Simulation summary

| crystal | symmetry | case | method | average volume per atom [Å³/atom] | measured |
|---|---|---|---|---|---|
| Pd3Hg | I4/mmm | - | PBEsol | 16 | - |
| Li4MgZnSiGeO8 | Pm | at 3 GPa | rigid-ion Morse (force field) | 10 | - |
| VSnS4 | Cmmm | at 1 GPa | PBEsol | 20 | - |
| GaAlO3 | R3m | - | LDA | 9 | - |
| Ca2ZnGe3H2 | Pm | +1.6% biaxial strain parallel to (100) | PET-OMat-S (machine-learned potential) | 18 | - |
| cubic SrTiO3 | - | -4.5% biaxial strain parallel to (001) | rigid-ion Morse (force field) | 12 | unstrained SrTiO3 (Pm-3m): volume = 11.85 Å³/atom (diffraction) |
| VN | Fm-3m | at 10 GPa | revPBE | 9 | VN (Fm-3m) at ambient pressure: volume = 8.77 Å³/atom (diffraction) |
| Se | P3121 | -1.5% biaxial strain parallel to (0001) | revPBE+D3(BJ) | 24 | unstrained Se (P3121): volume = 27.26 Å³/atom (diffraction) |
| Li4Fe3Ge | R32 | - | PBE | 14 | - |
| ordered Sn0.75Si0.25O2 | Cmmm | at 15 GPa | rigid-ion Morse (force field) | 10 | - |
| ScIn3O6 | R3 | - | SevenNet-l3i5 (machine-learned potential) | 13 | - |
| CuAu-ordered CuInS2 | P-4m2 | +2% uniaxial strain along [100] | PBE | 22 | unstrained CuInS2 (I-42d): volume = 21.20 Å³/atom (diffraction) |
| NaAuH2O2 | Pm | - | PBEsol | 11 | - |
| GaB5N3P3 | Amm2 | at 1 GPa | PBE+D3(BJ) | 13 | - |
| ordered AlSb0.25P0.75 | P-43m | uniaxial strain ∥ [001]: +1% | PBEsol | 23 | - |
| cubic antiperovskite Ca3GeO | Pm-3m | - | SevenNet-0+D3(BJ) (machine-learned potential) | 20 | volume = 21.14 Å³/atom (diffraction) |